DFT results

| Formula | Symmetry | System | Functional | Result | expt. |
|---|---|---|---|---|---|
| SnGeSi | P3m1 | under uniaxial strain of -1.2% in the [0001] direction | GGA-PBE | DOS near EF (about ±0.2 eV) 0.043 states/eV per atom; strain energy 1.444 meV per atom; uniaxial stress (tension positive) -1.372 GPa | - |
| fcc Pb | - | - | MEAM (force field) | atomic volume 30.3 Å3/atom | volume 30.32 Å³/atom (diffraction) |
| cubic perovskite BaTiO₃ | - | (110) plane strained biaxially by -4.5% | HSE | theoretical band gap 2.94 eV | unstrained BaTiO3 (Pm-3m): band gap 3.41 eV (thermal gap from high-temperature equilibrium conductivity (above 600 C), conductivity minimum vs PO2) |
| ZrSiO₄ | C2 | - | HSE03 | theoretical direct band gap 6.075 eV | - |